Computed values

Fe6Ga2N in P4/mmm, +1.6% biaxial strain in the (001) plane by SevenNet-l3i5 (machine-learned potential) → energy relative to the unstrained cell 3.216 meV/atom, mean in-plane stress, positive in tension 2.772 GPa
Cr1 O8 Rb1 Se2 in P-3, No. 147 by CHGNet 0.3.0 (machine-learned potential) → elastic constant C44 12.28 GPa, Poisson's ratio (Hill average) 0.255, longitudinal speed of sound in a polycrystal 3.308 km/s, transverse speed of sound in a polycrystal 1.896 km/s, elastic Debye temperature 248.4 K
Cu2 In1 Li6 in Immm, No. 71 by r2SCAN → volume 15.5 Å³ per atom
LaAsO4 (lanthanum arsenate) in I41/amd, No. 141, on the lattice of LaVO4 by PBEsol → shear modulus (Hill average) 36.65 GPa, Young's modulus (Hill average) 99.12 GPa, elastic constant C11 188.9 GPa, elastic constant C12 34.07 GPa, elastic constant C13 81.42 GPa
Ag3 Ir1 Pt4 in P3m1, No. 156 by PBEsol → lattice constant a 2.756 Å, lattice constant c 18.75 Å, density 17.45 g/cm³, mean distance to the nearest neighbour 2.748 Å, shortest distance from Ag to its first shell of neighbours 2.756 Å, longest distance from Ag to its first shell of neighbours 2.889 Å
Hf1 Ni1 Ru1 Si2 in Cccm, No. 66 by LDA → density of states within about 0.2 eV of the Fermi level 0.410 states/eV per atom
ZnCN2 (zinc cyanamide) in P63/mmc, No. 194 by HSE06 → lowest optical phonon at the zone centre (negative if imaginary) 40.70 cm⁻¹
C5H8O3S2 in P21/c, No. 14, at 2 GPa by PET-MAD-S 1.6+D3(BJ) (machine-learned potential) → volume 9.5 Å³ per atom; vs measured: C5H8O3S2 (P21/c) at ambient pressure: volume 11.37 Å³/atom (150 K, diffraction)
4H-germanium, +4.5% shear strain between [0001] and [11-20] by PBEsol → lowest optical phonon at the zone centre (negative if imaginary) 46.25 cm⁻¹
NbFe2Al in P4/mmm by PBEsol → elastic constant C13 124.2 GPa, elastic constant C33 396.2 GPa, elastic constant C44 96.22 GPa, Poisson's ratio (Hill average) 0.282, longitudinal speed of sound in a polycrystal 6.863 km/s, transverse speed of sound in a polycrystal 3.784 km/s
Co2 Cu2 Ru3 in C2/m, No. 12 by LDA → density of states within about 0.2 eV of the Fermi level 1.179 states/eV per atom, spin polarisation near the Fermi level -8.55 %, largest spin moment on one atom 1.033 μB
YGa3 in Pm-3m, -3% biaxial strain in the (001) plane by PBEsol → density of states within about 0.2 eV of the Fermi level 0.418 states/eV per atom, energy relative to the unstrained cell 20.26 meV/atom, mean in-plane stress, positive in tension -5.743 GPa
Hf1 Ni1 O6 Sr2 in P4/mmm, No. 123, P4/mmm order with 67% unlike pairs by PBEsol → volume 12.1 Å³ per atom
Se1 Sn1 Te1 in P21/m, No. 11 by r²SCAN+D3(BJ) → formation energy -0.26 eV per atom
L12 Fe3Pt in Pm-3m, No. 221 by optB88-vdW (remark: doubtful: the cells may differ in a second way, such as a distortion that only some of them made, so their differences needn't come from the stated change) → density of states within about 0.2 eV of the Fermi level 1.208 states/eV per atom
weberite-type Gd3NbO7 in C2221, No. 20 by SevenNet-0+D3(BJ) (machine-learned potential) → volume 13.9 Å³ per atom
Ge2 Hf1 O8 Ti1 in I-4, No. 82, +1.6% biaxial strain in the (001) plane by r2SCAN → median energy of the optical transitions 7.680 eV, energy relative to the unstrained cell 7.558 meV/atom, mean in-plane stress, positive in tension 7.864 GPa
Mo1 N1 V2 in P4/nmm, No. 129 by PBEsol → lowest optical phonon at the zone centre (negative if imaginary) 92.79 cm⁻¹
C2 Ge1 Si4 in R3m, No. 160, +1% biaxial strain in the (0001) plane by PBEsol → volume 14.3 Å³ per atom
Ga5 Pt2 in R-3m, No. 166 by PET-OMAD-S (machine-learned potential) → volume 17.7 Å³ per atom
Al4 Ge2 Ni1 Y2 in I4/mmm, No. 139 by PBEsol+DMFT → largest lasting moment of a d shell in the paramagnet 0.032 μB, largest instantaneous moment of a d shell 0.954 μB, mass enhancement of the quasiparticles 1.013
Ge1 O8 Si2 Zr1 in P3, No. 143 by PET-OMAD-S (machine-learned potential) → lowest optical phonon at the zone centre (negative if imaginary) -42.29 cm⁻¹
Hf2Sn3Te10 in P-3m1, +1% biaxial strain in the (0001) plane by rev-vdW-DF2 → density of states within about 0.4 eV of the Fermi level 0.455 states/eV per atom, energy relative to the unstrained cell 0.959 meV/atom, mean in-plane stress, positive in tension 0.594 GPa
Re2 S5 Sn1 Te1 in P3m1, No. 156 by rev-vdW-DF2 → formation energy -0.19 eV per atom